{"formula": "BeZn3Se4 (beryllium zinc selenide)", "sg": "#215", "case": "under uniaxial strain of +3% in the [001] direction", "xc": "HSE06", "computed direct band gap [eV]": 2.813, "mh* (harmonic average over directions) [m_e]": 0.351, "E_strain [meV/atom]": 3.775, "uniaxial stress (tension positive) [GPa]": 1.932}
{"formula": "MgHgTe2 (magnesium mercury telluride)", "sg": "#31", "case": "under uniaxial strain of +0.75% in the [010] direction", "xc": "r2SCAN", "computed direct band gap [eV]": 0.955}
{"formula": "CO2", "sg": "#136", "case": "at 4 GPa", "xc": "rev-vdW-DF2", "computed direct band gap [eV]": 7.179}
{"formula": "C10H10F4N2Pt", "sg": "#12", "xc": "GW (G0W0@HSE06)", "computed direct band gap [eV]": 3.456}
{"formula": "CuO (copper oxide)", "sg": "#12", "xc": "HSE06", "remark": "doubtful", "computed direct band gap [eV]": 1.141}
{"formula": "TiPt2S5Se", "sg": "#156", "case": "under biaxial strain of +2% in the (0001) plane", "xc": "HSE06+D3(BJ)", "computed direct band gap [eV]": 0.770}
{"formula": "C4H6N4O3S2", "sg": "P-1", "case": "-1% biaxial strain in the (100) plane", "xc": "r2SCAN+D3(BJ)", "computed direct band gap [eV]": 3.652}
{"formula": "inverse spinel Mg2TiO4", "sg": "Imma", "case": "-1.5% biaxial strain in the (001) plane", "xc": "B3LYP", "computed direct band gap [eV]": 4.508}
{"formula": "ScGe2SbTe5", "sg": "#156", "case": "at 1 GPa", "xc": "rev-vdW-DF2", "computed direct band gap [eV]": 0.354}
{"formula": "C9H5F3MoO3", "sg": "#1", "case": "at 4 GPa", "xc": "HSE06+D3(BJ)", "computed direct band gap [eV]": 4.242}
{"formula": "PdS6Br2", "sg": "#2", "case": "under uniaxial strain of -1% in the [001] direction", "xc": "HSE06", "computed direct band gap [eV]": 1.961}
{"formula": "α-CF4", "sg": "#15", "case": "at 1.5 GPa", "xc": "HSE06+D3", "computed direct band gap [eV]": 12.25}
{"formula": "YCuP2Se6", "sg": "P-31c", "xc": "HSE06+D3(BJ)", "computed direct band gap [eV]": 1.929}
{"formula": "SrSn3Ti4O12 (strontium tin titanium oxide)", "sg": "#38", "xc": "B1WC", "computed direct band gap [eV]": 2.373}
{"formula": "HgCd6Te7", "sg": "I-4m2", "xc": "r2SCAN", "computed direct band gap [eV]": 0.842}
{"formula": "Al2SiO5", "sg": "Cmcm", "lab value": "Al2SiO5 (Pnma): band gap = 9.1 eV (single crystal, XPS valence edge plus core-level electron energy loss onset)", "xc": "LDA", "computed direct band gap [eV]": 5.811}
{"formula": "Pb2BiInS5 (lead bismuth indium sulfide)", "sg": "#36", "xc": "HSE06", "computed direct band gap [eV]": 2.349}
{"formula": "K2CeAg2S4 (potassium cerium silver sulfide)", "sg": "#12", "case": "under uniaxial strain of -4.5% in the [001] direction", "xc": "HSE06", "remark": "doubtful: the pseudopotential, basis or grid may have caused an error", "computed direct band gap [eV]": 1.652}
{"formula": "Ag2ZnSnSTe3", "sg": "#8", "case": "under biaxial strain of -2% in the (001) plane", "xc": "r2SCAN", "remark": "doubtful: the gap is so narrow that the bands may be crossed or inverted", "computed direct band gap [eV]": 0.106}
{"formula": "Al5PSb4", "sg": "#82", "case": "at 3 GPa", "xc": "CAM-B3LYP", "computed direct band gap [eV]": 4.712}
{"formula": "Ge4SiC3", "sg": "#25", "case": "at 2 GPa", "xc": "HSE06", "computed direct band gap [eV]": 0.855}
{"formula": "Rb2SrSn2S4 (rubidium strontium tin sulfide)", "sg": "#12", "xc": "HSEsol", "computed direct band gap [eV]": 1.414}
{"formula": "BeAg2SiTe3S", "sg": "#1", "xc": "r2SCANh", "computed direct band gap [eV]": 2.132, "median of the optical transition energies [eV]": 5.242}
{"formula": "Sn4PbGe3Se2Te6", "sg": "#6", "xc": "HSE06", "computed direct band gap [eV]": 0.446}